L12 MnPd3 (space group Pm-3m, #221) by WC -> calculated band gap 0.00 eV
sphalerite (ZnS) by PBEsol+U -> calculated band gap 2.24 eV; vs experiment: band gap = 3.6 eV (sphalerite, at Γ)
GeSiO4 (space group Cmmm), +1.5% uniaxial strain along [100] by MACE-MPA-0 (machine-learned potential) -> volume 9.0 Å³/atom
Mo5Ag (space group P2/m, #10), +1% strain applied along the [001] axis by EAM (force field) -> energy relative to the unstrained cell 1.326 meV/atom, uniaxial stress, positive in tension 2.637 GPa
Cs2SrV4O12 (space group P4/mmm, #123), pressurized to 6 GPa by MACE-MPA-0 (machine-learned potential) -> volume 17.8 Å³/atom; vs experiment: Cs2SrV4O12 (P4/mmm) at ambient pressure: volume = 18.41 Å³/atom (diffraction)
LaYO3 (space group P3m1, #156), +3% equibiaxial strain in (10-10) by r²SCAN -> lattice constant c 6.171 Å, density 5.959 g/cm³, mean distance to the nearest neighbour 2.309 Å, shortest distance from Y to its first shell of neighbours 2.236 Å, longest distance from Y to its first shell of neighbours 2.256 Å, strain normal to the (10-10) plane -3.273 %
CuF2, sheet by PBE+U -> ionization energy 8.76 eV
Sn4Si3C (space group Pm) by PET-OMAD-S (machine-learned potential) -> volume 21.4 Å³/atom
YAl2N3 (space group Immm, #71) by r²SCAN -> calculated band gap 1.78 eV
Cd2Sn2AsP3 (space group Pc, #7) by r²SCAN -> volume 26.3 Å³/atom
BaC2 (space group P6/mmm) by PBE+D3 -> volume 12.5 Å³/atom
Li4GeSiSe6 (space group Cm, #8) by PET-OMat-S (machine-learned potential) -> energy of formation -0.84 eV/atom